{"compound": "Fe5Pd7", "space_group": "#12", "method": "DFT-r2SCAN", "E_f [eV per atom]": -0.11}
{"compound": "Ba2O(SO4)", "space_group": "#12", "method": "derived from diffusion Monte Carlo on cohesion (with LDA's fixed nodes) and from the RPA on formation and cohesion (on r2SCAN's orbitals)", "RPA underestimate of E_coh [eV per atom]": 0.22}
{"compound": "DyScSb", "space_group": "#129", "method": "DFT-r2SCAN", "E_f [eV per atom]": -1.00}
{"compound": "Ca2TeO5", "space_group": "C2/c", "system": "(100) surface", "method": "DFT-r2SCAN", "surface energy [J m⁻²]": 0.96}
{"compound": "Sr2Bi2Se5", "space_group": "#164", "method": "DFT-HSE06", "calculated band gap E_g [eV]": 1.41}
{"compound": "zinc-blende GaSb", "space_group": "F-43m", "method": "r2SCAN+rVV10", "bulk modulus [GPa]": 56, "experiment": "bulk modulus = 56.4 GPa (single crystal, 298 K, from single-crystal elastic constants)"}
{"compound": "BaPt2As2", "space_group": "I4/mmm", "system": "(112) surface", "method": "DFT-r2SCAN", "surface energy [J m⁻²]": 0.61}
{"compound": "D022-TiGa3", "system": "(112) face", "method": "DFT-r2SCAN", "surface energy [J m⁻²]": 1.34}
{"compound": "FeGaSi", "space_group": "#70", "method": "r2SCAN+DMFT at 600 K with a fixed double counting", "smaller of the magnetic-ion shares of the valence and conduction band edge states in DMFT, taken as 0 when no gap exists or a wide band sets it [%]": 0.00}
{"compound": "sulvanite Cu3VS4", "space_group": "#215", "method": "DFT-r2SCAN", "V/N [Å³/atom]": 19.4, "experiment": "volume = 19.59 Å³/atom (diffraction)"}
{"compound": "MnCo8", "space_group": "#139", "method": "DFT-r2SCAN", "bulk modulus [GPa]": 195}
{"compound": "SrInBi2", "space_group": "#123", "method": "r2SCAN+rVV10", "density ρ [g/cm3]": 8.41, "energy relative to competing phases [meV per atom]": 56, "E_coh [eV per atom]": 2.94, "DOS at the Fermi level [per eV per atom]": 0.37}
{"compound": "Sn3S4", "space_group": "#12", "method": "DFT-HSE06", "calculated minimum direct energy gap [eV]": 0.74, "calculated band gap in the presence of spin-orbit coupling [eV]": 0.74}
{"compound": "GePN3", "space_group": "#9", "method": "DFT-r2SCAN", "V/N [Å³/atom]": 12.0}
{"compound": "Ta2Be", "space_group": "#140", "system": "(001) face", "method": "DFT-r2SCAN", "surface energy [J m⁻²]": 3.06}
{"compound": "Ga8Sb7P", "space_group": "#216", "system": "(100) face", "method": "DFT-r2SCAN", "surface energy [J m⁻²]": 0.78}